{"formula": "Ni-Cu compound NiCu₃", "sg": "P6̄m2, No. 187", "xc": "RPBE", "volume [Å³ per atom]": 12.0}
{"formula": "tetragonal YC2", "sg": "I4/mmm", "expt.": "volume = 13.95 Å³/atom (diffraction)", "xc": "SevenNet-0 (machine-learned potential)", "volume [Å³ per atom]": 14.1}
{"formula": "Mo", "sg": "Im-3m", "case": "+2% uniaxial strain along [111]", "expt.": "unstrained Mo (Im-3m): resistivity = 5.2 μΩ cm (bulk)", "xc": "DFT (PBEsol)", "resistivity at 300 K [μΩ cm]": 5.5}
{"formula": "Cu", "expt.": "plasma energy = 8.8 eV (Drude fit to optical data)", "xc": "DFT (PBE)", "density of states within about 0.2 eV of the Fermi level [states/eV per atom]": 0.294, "mean Fermi velocity [10⁵ m/s]": 11.24, "Drude plasma energy (mean over directions) [eV]": 9.098, "resistivity times mean free path, ρλ (mean over directions) [10⁻¹⁶ Ω m²]": 6.738}
{"formula": "BaCd3O4", "sg": "Pm-3m", "xc": "DFT (PBEsol)", "shear modulus (Hill average) [GPa]": 38.97, "Young's modulus (Hill average) [GPa]": 104.8, "highest zone-centre vibration of the computed cell [cm⁻¹]": 457.5, "Poisson's ratio (Hill average)": 0.344, "longitudinal speed of sound in a polycrystal [km/s]": 4.704, "transverse speed of sound in a polycrystal [km/s]": 2.291}
{"formula": "CuZnSTe", "sg": "R3m, No. 160", "xc": "PET-OMat-S (machine-learned potential)", "elastic constant C44 [GPa]": 16.74, "Poisson's ratio (Hill average)": 0.400, "longitudinal speed of sound in a polycrystal [km/s]": 3.672, "transverse speed of sound in a polycrystal [km/s]": 1.500, "elastic Debye temperature [K]": 178.9}
{"formula": "ordered Mg₀.₇₅Zn₀.₂₅O", "sg": "Pm3̄m, No. 221", "xc": "DFT (PBE)", "remark": "doubtful: it includes the strain energy of another functional's geometry", "energy of mixing from MgO and ZnO in the Fm-3m structure [meV/atom]": -11.70}
{"formula": "rock-salt KF", "expt.": "shear modulus = 16.41 GPa (rock salt, 300 K, Hill average of single-crystal constants, ultrasonic pulse), Young's modulus = 41 GPa, C11 = 65.6 GPa (single crystal, 300 K), C12 = 14.6 GPa (NaCl structure, single crystal, 298 K, adiabatic, ultrasonic), C44 = 12.81 GPa (B1, single crystal, 298 K, adiabatic)", "xc": "DFT (PBE)", "shear modulus (Hill average) [GPa]": 16.72, "Young's modulus (Hill average) [GPa]": 42.13, "elastic constant C11 [GPa]": 59.37, "elastic constant C12 [GPa]": 14.14, "elastic constant C44 [GPa]": 13.64, "highest zone-centre vibration of the computed cell [cm⁻¹]": 193.2}
{"formula": "D019 Ti3Sn", "sg": "P63/mmc", "xc": "DFT (PBEsol)", "density of states within about 0.2 eV of the Fermi level [states/eV per atom]": 1.024}
{"formula": "ordered Sc₀.₅Al₀.₅N", "sg": "P3m1, No. 156", "case": "biaxially strained by -3% in the (0001) plane", "xc": "DFT (PBE)", "hole mass (harmonic mean over directions) [m_e]": 1.884, "energy relative to the unstrained cell [meV/atom]": 18.36, "mean in-plane stress, positive in tension [GPa]": -8.137}
{"formula": "rock-salt PbTe", "expt.": "bulk modulus = 41 GPa (cubic, 293 K, polycrystal average from single-crystal data)", "xc": "DFT-LDA", "bulk modulus [GPa]": 49}
{"formula": "Na3LiTe2", "sg": "Pn-3m", "xc": "PET-OMAD-S (machine-learned potential)", "transverse speed of sound in a polycrystal [km/s]": 1.649, "elastic Debye temperature [K]": 177.6}
{"formula": "ordered Sc₀.₅In₀.₅N", "sg": "P3m1, No. 156", "xc": "DFT (PBEsol)", "lattice constant a [Å]": 3.530, "lattice constant c [Å]": 5.448, "density [g/cm³]": 5.305, "mean distance to the nearest neighbour [Å]": 2.107}
{"formula": "GaP (gallium phosphide)", "case": "biaxially strained by -0.5% in the (001) plane", "xc": "GFN1-xTB (tight binding)", "energy relative to the unstrained cell [meV/atom]": 0.375, "mean in-plane stress, positive in tension [GPa]": -0.543}
{"formula": "Cu3Au-type NbIr₃", "xc": "DFT (PBE)", "bulk modulus [GPa]": 316}
{"formula": "T2-MgAl₂C₂", "case": "+1% uniaxial deformation along [112̄0]", "xc": "DFT (PBEsol)", "theoretical band gap [eV]": 1.60}